When tetragonal Ba1 Ga1 In1 Pd2 in P4/nmm, tetragonal is calculated with DFT-r2SCAN, the real part of the dielectric function at 633 nm is -10 and the imaginary part of the relative permittivity at 633 nm is 11.
When TaMnP in Pnma is calculated with DFT-r2SCAN, the fractional change in magnetic moment per fractional change in volume is 2.39 and the bulk modulus under hydrostatic loading is 199 GPa.
We ran DFT-r2SCAN on hexagonal Bi1 N2 Sn1 Ti4 in P-6m2, hexagonal and found that its intraband plasma frequency is 4.85 eV, its rms Fermi velocity ⟨v_F²⟩^(1/2) is 4.76 ×10⁵ m/s, its figure of merit ρ0λ is 10.9 ×10⁻¹⁶ Ω m², its lowest plasma frequency ωp is 2.99 eV, its ωp,max is 5.55 eV and its ρλ product along the best axis is 8.18 ×10⁻¹⁶ Ω m².
When MgTe in P42/mnm is calculated with DFT-HSE06, the computed direct gap Eg^dir is 3.32 eV, the bandgap calculated with spin–orbit coupling (SOC) is 3.08 eV and the computed spin-orbit-corrected direct band-gap energy is 3.08 eV. Experiment gives MgTe (F-43m) a band gap of 3.5 eV (quoted in the Experimental column of Table 1). Experiment gives MgTe (phase not stated) a band gap of 3.49 eV.
We ran DFT-HSE06 on orthorhombic K2 Nb1 O4 Tl1 in Fmm2, orthorhombic and found that its computed band gap is 3.94 eV.
We ran DFT-r2SCAN on Ni2MnAl in P4/mmm and found that its magnetization M is 1.19 μB/atom.
When trigonal Ba1 Ga2 In2 Mg1 in P-3m1, trigonal is calculated with DFT-r2SCAN, the real part of the dielectric function at 633 nm is -13 and the imaginary part of the relative permittivity at 633 nm is 23.
When hexagonal As2 Ga1 Sc6 in P-62m, hexagonal is calculated with DFT-r2SCAN, the Ga atomic magnetic moment μ(Ga) is -0.08 μB and the As atomic magnetic moment μ(As) is -0.03 μB.